First-principles data

Compound; Space group; Theory; Shear modulus μ [GPa]; Young's modulus [GPa]; observed
SrCu2S2; #141; DFT-r2SCAN; 17; 46; -
Ni2MnTe3; P21/m; DFT-r2SCAN; 12; 30; -
Rh2ZnSi; #225; DFT-r2SCAN; 72; 197; -
CoZn3; #194; DFT-r2SCAN; 56; 146; -
MoNi9Ga2; #123; DFT-r2SCAN; 98; 255; -
TiN; -; DFT-PBEsol; 203; 497; shear modulus = 192 GPa (cubic), Young's modulus = 350 GPa
Al2BiSb; #122; r2SCAN+rVV10; 29; 74; -
Ga2SbAs; I-42d; r2SCAN+rVV10; 41; 101; -
La2Ni2Si; #71; DFT-r2SCAN; 21; 58; -
Sr3(AsO4)2; R-3m; r2SCAN+rVV10; 48; 124; -
Sr2Cr3As2O2; I4/mmm; DFT-r2SCAN; 55; 134; -
Ti5Si4; #62; DFT-r2SCAN; 102; 249; Ti5Si4 (P41212): Young's modulus = 241 GPa (polycrystal, nanoindentation at 50 mN)
Ti3Ni2Zn3; #189; DFT-r2SCAN; 57; 150; -
ZnBe3Te4; #215; DFT-r2SCAN; 37; 90; -
Ti6AlSn; #11; DFT-r2SCAN; 51; 131; -
TiTe5; #63; r2SCAN+rVV10; 11; 30; -
Y2TaPd9; #123; DFT-r2SCAN; 77; 198; -
Pd2TiIn; #225; DFT-r2SCAN; 32; 90; -
L12 YAl3; -; DFT-r2SCAN; 71; 166; -
SrCuScTe3; #63; DFT-r2SCAN; 19; 49; -
V5C2; #15; DFT-r2SCAN; 127; 329; -
FeNi4Zn3; #123; DFT-r2SCAN; 61; 163; -